DFT results

crystal & symmetry & system & method & volume [Å^3/atom] & lab value \\
\hline
VRuAs & No. 189 & - & DFT-r2SCAN & 14.6 & - \\
KCuFe2Se4·H2O & P41 & - & DFT-r2SCAN & 21.1 & - \\
SrC2 & Pmna & - & DFT-r2SCAN & 17.1 & SrC2 (I4/mmm): volume = 19.09 Å³/atom (diffraction) \\
EuNi3N3 & No. 15 & - & DFT-r2SCAN & 12.6 & - \\
CaMnGeO5 & C2/c & - & DFT-r2SCAN & 11.4 & - \\
NiSi3 & No. 166 & - & DFT-r2SCAN & 15.7 & - \\
La4BiSbO10 & No. 62 & treated as non-magnetic & r2SCAN+rVV10 & 15.3 & - \\
YAlAs2 & P3m1 & - & r2SCAN+rVV10 & 24.3 & - \\
Mg3NiPd12B2 & No. 160 & - & DFT-PBEsol & 14.0 & - \\
La2SiO4 & No. 166 & - & DFT-r2SCAN & 15.6 & - \\
MgSbTe3 & No. 164 & treated as non-magnetic & r2SCAN+rVV10 & 31.3 & - \\
YZrSiO4(PO4) & I-4m2 & - & DFT-r2SCAN & 11.4 & - \\
SnNb2O5 & No. 1 & - & r2SCAN+rVV10 & 14.7 & - \\
Li3AlF6 & No. 12 & - & DFT-r2SCAN & 9.5 & - \\
GaNbMoO7 & No. 2 & - & r2SCAN+rVV10 & 11.1 & - \\
BiPtO4 & P2/c & - & r2SCAN+rVV10 & 12.6 & - \\
Li2Si2O5·10H2O & No. 5 & - & DFT-r2SCAN & 7.7 & - \\
Ga2Ge3N4 & No. 1 & - & DFT-r2SCAN & 13.8 & - \\
BaZrNbSe5 & No. 12 & - & r2SCAN+rVV10 & 27.9 & - \\
Ru7C & No. 166 & - & DFT-r2SCAN & 12.7 & - \\
Mg3Si9B36C & No. 160 & - & DFT-r2SCAN & 9.8 & - \\
GaGeBi2 & No. 6 & - & r2SCAN+rVV10 & 30.7 & - \\
Y2V3Ni & No. 5 & - & DFT-r2SCAN & 19.0 & - \\
Fe5B12N12S5 & C2/m & - & DFT-r2SCAN & 12.7 & - \\
Y2Te2S & No. 166 & - & r2SCAN+rVV10 & 30.4 & - \\
CsLiMgH4 & P63mc & - & DFT-r2SCAN & 15.0 & - \\
LiCu2BP2O8(OH)2 & No. 15 & - & DFT-r2SCAN & 9.7 & volume = 9.64 Å³/atom (296 K, diffraction) \\
RbLi(NO3)2 & No. 122 & - & DFT-r2SCAN & 15.0 & - \\
ZrNbWN5 & No. 36 & - & DFT-r2SCAN & 13.1 & - \\
W2Tc2H3 & No. 55 & - & DFT-r2SCAN & 9.4 & - \\
InMoN2 & No. 12 & treated as non-magnetic & DFT-r2SCAN & 12.7 & - \\
Ti3B2 & No. 12 & - & DFT-r2SCAN & 12.0 & - \\